| formula | space group | system | functional | average volume per atom [Å3/atom] | observed |
|---|---|---|---|---|---|
| hexagonal Ti2PdAgAl2 | P-6m2 | - | PET-OMAD-S (machine-learned potential) | 15.5 | - |
| monoclinic CoPtSe4 | P2/m | +3% uniaxial strain along [010] | rVV10 | 20.4 | - |
| monoclinic Cd3Zn2Se3STe | Cm | - | rev-vdW-DF2 | 27.4 | - |
| tetragonal AlB2N2P | I-4m2 | - | PET-OMAD-S+D3(BJ) (machine-learned potential) | 9.2 | - |
| cubic Li3SO4F | P-43m | - | HSE03+SOC | 10.2 | - |
| CsK2ScP2O8 | P-3m1 | +2.4% uniaxial strain along [11-20] | HSE | 15.1 | unstrained CsK2ScP2O8 (P-3m1): volume = 14.72 Å³/atom (293 K, diffraction) |
| trigonal BaMgAu2Al2 | P-3m1 | - | r²SCAN | 23.2 | - |
| tetragonal MgZnGeS4 | I-4 | +1.2% uniaxial strain along [110] | r²SCAN | 21.9 | - |
| monoclinic SbP3S2Se4 | Cm | - | r2SCAN+D3(BJ) | 23.2 | - |
| rhombohedral Y2TeS | R-3m | - | HSE | 24.8 | - |
| tetragonal InB4PSb4 | I-4 | - | PET-MAD-S 1.6 (machine-learned potential) | 19.0 | - |
| cubic Pt3Rh | Pm-3m | - | MS0 | 14.4 | - |
| monoclinic VBiO5 | C2/c | -0.75% biaxial strain in the (001) plane | GGA-PBEsol | 15.7 | - |
| tetragonal MoAg2Cu | I4/mmm | - | HSE | 15.5 | - |
| GeSi3C4 | P-4m2 | -1.5% uniaxial strain along [001] | GGA-PBEsol | 10.6 | - |
| LaRhGe | I41md | - | PET-OMat-S (machine-learned potential) | 22.9 | - |
| L12 VIr3 | - | -1.5% uniaxial strain along [001] | optB88-vdW | 14.0 | unstrained VIr3 (Pm-3m): volume = 13.83 Å³/atom (diffraction) |
| triclinic NbAsP | P-1 | - | r²SCAN | 17.2 | - |
| hexagonal CsAlSi | P-6m2 | - | PET-MAD-S 1.6 (machine-learned potential) | 32.4 | - |
| cubic Nb6PdPt | Pm-3 | - | DFT-LDA | 16.5 | - |
| trigonal HfZr2GeC4 | P3m1 | - | PET-OMAD-S (machine-learned potential) | 15.0 | - |
| orthorhombic CaYC4 | Cmmm | - | r²SCAN | 14.6 | - |
| D022 TaNi3 | - | -2.4% biaxial strain in the (100) plane | GGA-PBEsol | 11.7 | unstrained TaNi3 (I4/mmm): volume = 12.26 Å³/atom (diffraction) |
| orthorhombic Fr2CuAgO4 | Amm2 | +3% uniaxial strain along [100] | GGA-PBEsol | 24.0 | - |